Computed values

WC predicts that Zn2HgSeTe2 [P3m1] (remark: doubtful) has an elastic stiffness c44 of 13.97 GPa, a polycrystalline Poisson's ratio ν (Hill average) of 0.366, a v_L (polycrystal) of 3.330 km/s, an isotropic aggregate V_S of 1.531 km/s and a Debye temperature from elastic constants of 167.3 K.
PET-OMat-S (machine-learned potential) gives Mg6S3SeTe2 [P3m1] a Voigt–Reuss–Hill shear modulus of 15.39 GPa, an aggregate Young's modulus Y (VRH) of 41.32 GPa, an elastic stiffness c11 of 66.91 GPa, an elastic stiffness c12 of 37.06 GPa, an elastic stiffness c13 of 28.41 GPa and an elastic stiffness c33 of 71.74 GPa.
PET-OMat-S (machine-learned potential) gives VZr2TaSi4 [Pmm2] an average volume per atom of 16.7 Å³/atom.
HSE06@PBE gives KLaHf2O6 [Amm2] a calculated smallest valence-to-conduction band gap at the same k-point of 5.735 eV.
PBE0@PBE gives a sheet of InSe a calculated band gap E_g of 2.71 eV.
r2SCAN gives Cu2FeO3 [Pc] a max. atomic spin moment m_s of 4.010 μB.
PBE+U gives Na2VGe3O9 [P6_3/m] an average volume per atom of 13.7 Å³/atom.
r2SCAN gives ordered GeTe0.5S0.5 [P4/mmm] a ρ of 5.415 g/cm³, a mean distance to the closest neighbouring atom of 2.859 Å, a lattice parameter along the a axis of 4.044 Å, a length of lattice vector c of 5.718 Å and a mean distance d_avg of the 6 nearest atoms from the Ge site of 2.859 Å.
PBEsol gives YScO3 [R-3c] a calculated smallest valence-to-conduction band gap at the same k-point of 3.724 eV.
revPBE gives RbLiSO [P3m1] (remark: doubtful: it includes the strain energy of another functional's geometry) an enthalpy of formation of -0.87 eV atom⁻¹.
PBEsol predicts that FePtNi6 [Cmcm] has an enthalpy of formation of -0.06 eV atom⁻¹.
Measurements on BaZrO3 (Pm-3m) find a shear modulus of 103 GPa and a Young's modulus of 243 GPa. PBE predicts that cubic BaZrO3 has a Voigt–Reuss–Hill shear modulus of 92.72 GPa, an aggregate Young's modulus Y (VRH) of 230.6 GPa, an elastic stiffness c11 of 290.2 GPa, an elastic stiffness c12 of 79.45 GPa and an elastic stiffness c44 of 85.13 GPa.